DFT results

trigonal B31C4Tm2 (P-3m1, #164) was studied in r2SCAN (remark: 4f levels left out), where its computed band gap equals 0.0 eV. Within HSE06, CaBe4CN2 (Amm2) is found to have a computed band gap of 2.4 eV. monoclinic GeK8MgS16Sc6 (P2/m, #10) was studied in HSE06, where its computed band gap equals 1.8 eV. Within HSE06, orthorhombic I titanium dioxide is found to have a computed band gap of 3.6 eV. When TiO2 (Pbca) is measured, the band gap is 3.0 eV (brookite). Ir2S3 (Pbcn) was studied in r2SCAN+rVV10, where its computed band gap equals 1.1 eV. Within r2SCAN, La2TiO5 (P21/c) is found to have a computed band gap of 3.1 eV. hexagonal DyF6K3 (P6_3/mmc, #194) was studied in HSE06 (remark: 4f levels left out), where its computed band gap equals 6.2 eV. Cr2RuS5 (Cc) was studied in r2SCAN+rVV10, where its computed band gap equals 0.0 eV. Within HSE06, orthorhombic Be4CN2O3 (Amm2, #38) is found to have a computed band gap of 3.8 eV. Within r2SCAN+rVV10, Au2RuO5 (Imma) is found to have a computed band gap of 0.3 eV. orthorhombic bismuth oxide (Bi2O3) (Cmcm, #63) was studied in DD-r2SCANH with spin-orbit coupling, where its computed band gap equals 1.4 eV. In the lab, Bi2O3 (α, monoclinic, P21/c) shows a band gap of 2.85 eV. GeTaO4 (P21/m) was studied in r2SCAN, where its computed band gap equals 2.2 eV. Within HSE06, monoclinic O3SrTc (C2/m, #12) is found to have a computed band gap of 1.6 eV. Within r2SCAN+rVV10, monoclinic Ag2In2STe3 (C2, #5) is found to have a computed band gap of 0.6 eV. GdFeO3-type O3TmV was studied in r2SCAN+U (remark: 4f levels left out), where its computed band gap equals 1.4 eV. orthorhombic red lead was studied in DD-r2SCANH with spin-orbit coupling, where its computed band gap equals 2.6 eV. Experiment gives Pb3O4 (P42/mbc) a band gap of 2.1 eV (diffuse reflectance spectroscopy). Within r2SCAN+rVV10, BiGa2O5 (P21/c) is found to have a computed band gap of 1.5 eV. Cd2AlAsS2 (R3m) was studied in HSE06, where its computed band gap equals 1.5 eV. NaMoO2 (R-3m) was studied in HSE06, where its computed band gap equals 0.0 eV. NiIn4C2 (Pm) was studied in r2SCAN, where its computed band gap equals 0.0 eV. Within r2SCAN+rVV10, triclinic GeLaP2 (P1, #1) is found to have a computed band gap of 0.0 eV. Within HSE06, PbSnTe2 (Fd-3m) (remark: without spin-orbit coupling) is found to have a computed band gap of 0.6 eV. monoclinic Ca5O6Zn (C2/m, #12) was studied in HSE06, where its computed band gap equals 5.2 eV. rhombohedral Ag3F12Fe3O3Sc2 (R32, #155) was studied in r2SCAN, where its computed band gap equals 0.8 eV. orthorhombic potassium metavanadate (KVO3) (Pbcm, #57) was studied in HSE06, where its computed band gap equals 4.7 eV. Experiment gives it a band gap of 3.1 eV (powder, 295 K, diffuse reflectance). Within HSE06, cubic perovskite strontium metasilicate is found to have a computed band gap of 4.7 eV. orthorhombic rubidium cyanate (RbOCN) (Pbcm, #57) was studied in HSE06, where its computed band gap equals 6.3 eV. Within HSE06, monoclinic CN2OS2 (C2/c, #15) is found to have a computed band gap of 1.5 eV. Within r2SCAN+rVV10, LaAuS (R-3m) is found to have a computed band gap of 0.0 eV. Within HSE06, pyrochlore Mn2O7Sc2 is found to have a computed band gap of 3.0 eV. Within PBEsol, orthorhombic NaNbO6SrV (Fdd2, #43) is found to have a computed band gap of 0.0 eV. Within r2SCAN+U, triclinic Fe3O7Os (P-1, #2) is found to have a computed band gap of 0.7 eV.